DFT results

Compound & Space group & Case & measured & Method & Remark & Result \\
\hline
MgGeN$_{2}$ & R$\bar{3}$m & neutral N-site vacancy (VN), 28-atom cell, from the pure elements & - & revPBE & doubtful: it includes the strain energy of another functional's geometry & formation energy 2.98 eV \\
beta-SiC & - & neutral C antisite on the Si site (CSi), 54-atom cell & - & PBEsol & - & mean outward shift of the defect site's first shell of neighbours -0.205 Å; largest shift of a host atom 0.205 Å \\
CdZnSe$_{2}$(11$\bar{2}$0) surface & P3m1 & 4.1 Å film & - & PBEsol & - & surface energy 0.27 J/m² \\
ScAl$_{3}$N$_{4}$ & Pm$\bar{3}$m & - & - & PBE & - & density 4.022 g/cm³; mean distance to the nearest neighbour 2.110 Å; lattice constant a 4.219 Å; mean distance from Sc to its 6 nearest neighbours 2.110 Å; mean distance from Al to its 6 nearest neighbours 2.110 Å \\
MgSb$_{2}$O$_{6}$ & P4$_{2}$/mnm & neutral Mg-site vacancy (VMg), 36-atom cell & undoped MgSb2O6 (P42/mnm): optical gap = 4.3 eV (powder, optical) & PBE & doubtful: the moment doesn't fit the electron count, so bands are partly filled on this k-mesh & computed widest gap near the Fermi level 1.105 eV; computed gap between filled and empty levels 0.000 eV \\
Fe$_{2}$PtPd & Cmmm & - & - & SevenNet-l3i5 (machine-learned potential) & - & bulk modulus 176 GPa \\
InAlS$_{3}$ & R$\bar{3}$ & - & - & r²SCAN0 & - & computed widest gap near the Fermi level 3.713 eV; computed gap between filled and empty levels 3.713 eV \\
GeSnSiN$_{4}$ & Cm & - & - & PBE & - & density 6.081 g/cm³; mean distance to the nearest neighbour 1.946 Å; lattice constant a 10.28 Å; lattice constant b 5.925 Å; lattice constant c 6.016 Å; β of the conventional cell 124.8 ° \\